Computed values

crystal	system	functional	result	lab value
OII-hafnium(IV) oxide	at 4.5 GPa	PBEsol	calculated band gap 3.3 eV	HfO2 (P21/c) at ambient pressure: band gap = 5.9 eV
CuPt-ordered InP₀.₅As₀.₅	-	PBE+D3(BJ)	volume 27 Å³ per atom	-